Task: estimate the DFT-PBEsol result for Al₃P₂As (space group P3m1, No. 156).
Answer: volume 21 Å³ per atom

In experiments on GaAs (F-43m), the volume is 22.59 Å³/atom (diffraction).
Task: estimate the MACE-MPA-0+D3(BJ) (machine-learned potential) result for gallium arsenide.
Answer: volume 23 Å³ per atom

Task: estimate the DFT-PBE result for ordered Sn₀.₂₅Ge₀.₇₅S (space group Cm, No. 8) (remark: doubtful: it relaxed to a cell whose proportions differ from the given one's by over 8%).
Answer: volume 24 Å³ per atom

Q: What does DFT-PBE give for TiNiSi₄ (space group Amm2, No. 38) (at 8 GPa)?
A: The volume is 13 Å³ per atom.

Q: What does LAK give for HfSi2GeO8 (space group P-1) (at 12 GPa)?
A: The volume is 9 Å³ per atom.

As measured, Nb (Im-3m) has a volume of 18.56 Å³/atom (diffraction).
Q: What does DFT-PBEsol give for niobium?
A: The volume is 17 Å³ per atom.

Task: estimate the PBE+D3(BJ) result for In2S2Se (space group P-3m1).
Answer: volume 27 Å³ per atom

Task: estimate the PET-OMAD-S (machine-learned potential) result for RuNiCu (space group Fmm2, No. 42) (at 10 GPa).
Answer: volume 12 Å³ per atom

Q: What does DFT-PBE give for Zr5Mn5Si6 (space group P31m)?
A: The volume is 16 Å³ per atom.

Q: What does DFT-PBEsol give for ordered MgS₀.₄Se₀.₄Te₀.₂ (space group Imm2, No. 44)?
A: The volume is 26 Å³ per atom.

When GeTe (Fm-3m) is measured, the volume is 26.81 Å³/atom (diffraction).
Q: What does DFT-PBEsol give for cubic GeTe (space group Fm-3m)?
A: The volume is 26 Å³ per atom.

In the lab, FeTe (P63/mmc) shows a volume of 17.67 Å³/atom (diffraction).
Task: estimate the SCAN result for FeTe (space group Fm-3m) (remark: not the ground state; doubtful).
Answer: volume 21 Å³ per atom

When AgIn2 (I4/mcm) is measured, the volume is 22.17 Å³/atom (diffraction).
Q: What does DFT (LDA) give for AgIn₂ (space group R3m, No. 160)?
A: The volume is 21 Å³ per atom.

Task: estimate the SevenNet-l3i5 (machine-learned potential) result for CGeSi4 (space group Imm2) (remark: doubtful: it relaxed to a cell whose proportions differ from the given one's by over 8%).
Answer: volume 17 Å³ per atom

Measurements on LiNbO3 (R3c) find a volume of 10.62 Å³/atom (293 K, diffraction).
Task: estimate the RPBE result for lithium niobate (space group Cmcm, No. 63).
Answer: volume 15 Å³ per atom

Measurements on TiN (Fm-3m) find a volume of 9.51 Å³/atom (diffraction).
Task: estimate the DFT-PBE result for rock-salt TiN (space group Fm-3m).
Answer: volume 10 Å³ per atom

Task: estimate the DFT-PBEsol result for ordered PbHf₀.₅Ti₀.₅O₃ (space group P4/mmm, No. 123) (at 4.5 GPa).
Answer: volume 13 Å³ per atom

When unstrained VPd3 (I4/mmm) is measured, the volume is 14.34 Å³/atom (diffraction).
Task: estimate the DFT-PBEsol result for TiAl3-type VPd₃ (+2.4% isotropic strain within the (001) plane).
Answer: volume 14 Å³ per atom

Task: estimate the PET-OMAD-S (machine-learned potential) result for BaTiIr₆Si₄ (space group P6/mmm, No. 191).
Answer: volume 16 Å³ per atom

As measured, LiOH (P4/nmm) has a volume of 9.08 Å³/atom (diffraction).
Task: estimate the PET-OMat-S+D3(BJ) (machine-learned potential) result for lithium hydroxide (space group P4/nmm, No. 129).
Answer: volume 8 Å³ per atom

Q: What does MACE-MPA-0 (machine-learned potential) give for NiPb₃P₄ (space group I4̄2m, No. 121)?
A: The volume is 26 Å³ per atom.

Q: What does revPBE give for PbSn3O8 (space group Cmmm)?
A: The volume is 14 Å³ per atom.

Experimentally, unstrained Cu3SbS4 (I-42m) has a volume of 19.55 Å³/atom (diffraction).
Q: What does DFT-r2SCAN give for famatinite Cu₃SbS₄ (-1% isotropic strain within the (001) plane)?
A: The volume is 19 Å³ per atom.

Experimentally, unstrained MoN (P63mc) has a volume of 10.01 Å³/atom (diffraction).
Task: estimate the PET-MAD-S 1.6 (machine-learned potential) result for delta-molybdenum mononitride (space group P6₃mc, No. 186) (-2% isotropic strain within the (0001) plane).
Answer: volume 10 Å³ per atom

Task: estimate the PET-OMat-S (machine-learned potential) result for Fe₄Co₃Pt (space group Cmmm, No. 65).
Answer: volume 12 Å³ per atom

In experiments on LiTa3O8 (C2/c), the volume is 11.41 Å³/atom (diffraction).
Q: What does SevenNet-l3i5 (machine-learned potential) give for LiTa₃O₈ (space group Pmmn, No. 59)?
A: The volume is 14 Å³ per atom.

In experiments on HCrO2 (Pmn21), the volume is 7.82 Å³/atom (diffraction).
Task: estimate the MACE-MPA-0 (machine-learned potential) result for bracewellite (HCrO₂).
Answer: volume 8 Å³ per atom

Q: What does PET-OMAD-S (machine-learned potential) give for AlTaSi2 (space group R3m) (at 8 GPa) (remark: doubtful: it relaxed to a cell whose proportions differ from the given one's by over 8%)?
A: The volume is 16 Å³ per atom.

Q: What does DFT-PBEsol give for Si₃P₄ (space group I4̄3d, No. 220)?
A: The volume is 18 Å³ per atom.

Experimentally, HfO2 (P21/c) has a volume of 11.53 Å³/atom (diffraction).
Q: What does DFT-PBE give for HfO2 (space group P42/nmc)?
A: The volume is 11 Å³ per atom.

Q: What does DFT (LDA) give for AgSe (space group C2/c, No. 15)?
A: The volume is 20 Å³ per atom.

Task: estimate the PET-MAD-S 1.6 (machine-learned potential) result for Mg5ZnO6 (space group P31m) (+1% biaxial strain in the (10-10) plane).
Answer: volume 12 Å³ per atom